DFT results

1T-TiSSe (P3m1, #156) by rev-vdW-DF2 => average volume per atom 20.2 Å3/atom
Fe2C (Pnnm, #58), (100)-plane biaxial strain: +3% by PBEsol => average volume per atom 9.5 Å3/atom
LiAgGa2O4 (P3m1, #156), ε_[0001] = +1.2%, uniaxial by PBEsol => average volume per atom 12.1 Å3/atom
AlN (F-43m), -2% biaxial strain in the (111) plane by MACE-MPA-0+D3(BJ) (machine-learned potential) => average volume per atom 10.2 Å3/atom; vs experiment: unstrained AlN (P63mc): volume = 10.43 Å³/atom (diffraction)
InHgO (P4/mmm, #123) by AM05 => average volume per atom 18.9 Å3/atom
Fe2Co3Ag3 (P4mm, #99), ε_[100] = +1.2%, uniaxial by SevenNet-0 (machine-learned potential) => average volume per atom 13.6 Å3/atom
LuVO3 (Imma, #74) by PBEsol => average volume per atom 11.0 Å3/atom
TiGeO4 (F-43m) by LAK => average volume per atom 23.3 Å3/atom
calcite LuBO3 (R-3c) by PET-OMat-S (machine-learned potential) => average volume per atom 11.3 Å3/atom; vs experiment: volume = 11.31 Å³/atom (diffraction)
Mo2Ru3 (R-3m, #166), (10-10)-plane biaxial strain: +1% by PBE => average volume per atom 14.8 Å3/atom
LaYIn2O6 (P3m1) by PBEsol => average volume per atom 13.4 Å3/atom
CuGeO2 (P4/nmm, #129) by PBE => average volume per atom 14.6 Å3/atom
ZnAl2ZrN4 (Pm, #6), external pressure of 3 GPa by MACE-MPA-0 (machine-learned potential) => average volume per atom 12.1 Å3/atom
normal spinel Mg2SnO4, external pressure of 10 GPa by PET-OMAD-S+D3(BJ) (machine-learned potential) => average volume per atom 10.5 Å3/atom
NbB2 (P6/mmm, #191), external pressure of 16 GPa by r2SCAN => average volume per atom 8.8 Å3/atom
CaZn5 (P6/mmm, #191) by PBEsol => average volume per atom 16.8 Å3/atom
Cs2SiCl2F4 (I4/mmm, #139) by vdW-DF-C09 => average volume per atom 20.3 Å3/atom
HgSiSb2 (R3m, #160), external pressure of 1.5 GPa by LDA => average volume per atom 29.2 Å3/atom
rock salt HfN (Fm-3m, #225) by r2SCAN => average volume per atom 11.5 Å3/atom; vs experiment: volume = 11.53 Å³/atom (diffraction)
Ni2AlAs (Pmn21, #31), (001)-plane biaxial strain: +0.8% by PBE => average volume per atom 13.7 Å3/atom
ZrVC2 (R-3m, #166) by LDA => average volume per atom 10.5 Å3/atom
ε-FeSi-type NiSi, ε_[111] = -4.5%, uniaxial by MACE-MPA-0 (machine-learned potential) => average volume per atom 11.1 Å3/atom; vs experiment: unstrained NiSi (Pnma): volume = 12.15 Å³/atom (diffraction)
Ga3Al3As5Sb (P3m1) by PBE => average volume per atom 24.7 Å3/atom
Ru3SiGe4 (P3m1, #156), (0001)-plane biaxial strain: -2.25% by PET-OMat-S (machine-learned potential) => average volume per atom 17.7 Å3/atom
InGaAl4As6 (C222, #21), (001)-plane biaxial strain: +2.4% by r2SCAN+D4 => average volume per atom 24.0 Å3/atom
Sn3N4 (I-43d, #220) by PBEsol => average volume per atom 14.6 Å3/atom
VWN2 (Imm2, #44), (010)-plane biaxial strain: +1% by PET-OMAD-S (machine-learned potential) => average volume per atom 9.4 Å3/atom
Sn2CGe (P-4m2, #115) by PET-OMat-S (machine-learned potential) => average volume per atom 22.7 Å3/atom
ordered Ga0.6Al0.4Sb (R3m, #160), external pressure of 6 GPa by BLYP => average volume per atom 28.7 Å3/atom
willemite-II Si3N4, ε_[111] = +1.5%, uniaxial by PET-OMat-S+D3(BJ) (machine-learned potential) => average volume per atom 9.7 Å3/atom; vs experiment: unstrained Si3N4 (P63/m): volume = 10.39 Å³/atom (150 K, diffraction)
PbSnO3 (Amm2, #38) by PBEsol => average volume per atom 14.2 Å3/atom; vs experiment: PbSnO3 (Fd-3m): volume = 15.39 Å³/atom (diffraction)
W7Ta (C2/m, #12) by PBE => average volume per atom 16.3 Å3/atom